DFT results

Cd2S3SeZn2 (Cmm2, orthorhombic)
functional: DFT-PBEsol
enthalpy of formation: -0.67 eV/atom

BiAlS3 (P21/m)
functional: DFT (r2SCAN)
atomic volume: 23.7 Å³ per atom

AlCuPt2 (Pmmm, orthorhombic)
functional: DFT (LDA)
atomic volume: 13.3 Å³ per atom

CCu2V2 (R-3m, rhombohedral)
functional: optB86b-vdW
enthalpy of formation: -0.17 eV/atom

AsPRh2Zr2 (P-4m2, tetragonal)
functional: RPA@r2SCAN
enthalpy of formation: -1.06 eV/atom

Hg2PbS4Zn (Pmm2, orthorhombic)
functional: optB88-vdW
maximum zone-centre vibrational frequency of the computational cell: 309.9 cm^-1

Cd4RhSc (F-43m, cubic)
functional: PET-OMAD-S (machine-learned potential)
enthalpy of formation: -0.09 eV/atom

Ag2GeHgSe4 (I-4, tetragonal)
functional: DFT-PBEsol
elastic stiffness constant C44: 19.88 GPa
Poisson's ratio (Voigt–Reuss–Hill average): 0.381
polycrystalline longitudinal sound velocity: 3.414 km s⁻¹
polycrystalline shear wave velocity: 1.497 km s⁻¹
Debye temperature from elastic constants: 170.2 K

MgPtTiZn (F-43m, cubic)
functional: hybrid DFT (HSE06)
enthalpy of formation: -0.64 eV/atom

Ba3Bi2Ca3H3Sb (R32, rhombohedral)
functional: HSE03
lowest zone-center optical phonon frequency (negative if imaginary): 37.67 cm^-1

I5K2Li3 (C2/m, monoclinic), +1.8% [001]/[010] shear strain
functional: DD-RSH-CAM+SOC
calculated minimum direct band gap: 5.818 eV

orthorhombic silver aluminate
functional: r2SCAN+D4
calculated VBM–CBM gap: 1.28 eV
experimental value: band gap 2.83 eV

Ca2LaO6Ta (R-3, rhombohedral), at p = 20 GPa
functional: DD-RSH-CAM+SOC
calculated minimum direct band gap: 6.792 eV

Al2PtRu3Ti2 (I-4m2, tetragonal)
functional: PET-MAD-S 1.6 (machine-learned potential)
atomic volume: 14.0 Å³ per atom

Hf2Mo (I4/mmm)
functional: vdW-DF-cx
D(E) averaged from about 0.2 eV below to about 0.2 eV above EF: 1.413 states/eV per atom
Fermi-surface average of vF: 3.246 10⁵ m/s

PbCl4 (lead tetrachloride) (C2/c, monoclinic), at p = 1.5 GPa
functional: MACE-MPA-0+D3(BJ) (machine-learned potential)
lowest zone-center optical phonon frequency (negative if imaginary): 45.44 cm^-1

HgF (I4/mmm)
functional: HSE06+D3
lowest zone-center optical phonon frequency (negative if imaginary): 36.33 cm^-1

CuLaSc2 (P4mm, tetragonal)
functional: DFT (LDA)
magnetic moment per atom: 0.00 μB per atom

InNSc2 (P63/mmc, hexagonal), with the lattice vectors of Y2InN
functional: DFT (r2SCAN)
basal-plane resistivity due to electron-phonon scattering at 300 K: 45.65 μΩ-cm
c-axis resistivity due to electron-phonon scattering at 300 K: 176.3 μΩ-cm
total EPC strength λ: 0.677
electron mean free path (EMFP) at 300 K: 2.764 nm

Mg4SSe3 (Pm-3m, cubic), [110] axis strained uniaxially by -0.8%
functional: hybrid DFT (HSE06)
calculated VBM–CBM gap: 2.77 eV

AuBaGaLa (F-43m, cubic)
functional: DFT-PBEsol
bulk modulus K: 49 GPa

Zr3S2Se4 (R3), +2% uniaxial strain along [0001]
functional: PET-OMat-S+D3(BJ) (machine-learned potential)
remark: without LO-TO splitting
highest-frequency Γ mode without LO–TO splitting: 306 cm^-1

AgCuMgZr (F-43m, cubic)
functional: TM
D(E) averaged from about 0.2 eV below to about 0.2 eV above EF: 0.469 states/eV per atom
Fermi-surface average of vF: 4.682 10⁵ m/s

Mg3SeSnTe3 (Pmm2, orthorhombic)
functional: AM05
enthalpy of formation: -0.65 eV/atom